According to r²SCAN+D4, stannite-type Cu₂HgSiTe₄ has an atomic volume of 27.7 A^3/atom.
At the HSE06 level, CrRh₂ (No. 194) shows an atomic volume of 12.8 A^3/atom.
According to BEEF-vdW, AgAlSnTe2S2 (C2) has an atomic volume of 30.3 A^3/atom.
Experiment gives In2O3 (R-3c) a volume of 12.61 Å³/atom (diffraction). At the PET-MAD-S 1.6+D3(BJ) (machine-learned potential) level, In₂O₃ (No. 114) shows an atomic volume of 15.1 A^3/atom.
When unstrained SiO2 (P42/mnm) is measured, the volume is 7.77 Å³/atom (diffraction). At the mBEEF level, stishovite (SiO2) (P42/mnm) (-3% uniaxial strain along [100]) shows an atomic volume of 7.6 A^3/atom.
At the rigid-ion Morse (force field) level, CaMgO₂ (No. 59) shows an atomic volume of 11.6 A^3/atom.
At the GGA-PBEsol level, ZrNbAlC (P-6m2) shows an atomic volume of 15.5 A^3/atom.
According to AM05, GeNiPd (No. 129) has an atomic volume of 13.3 A^3/atom.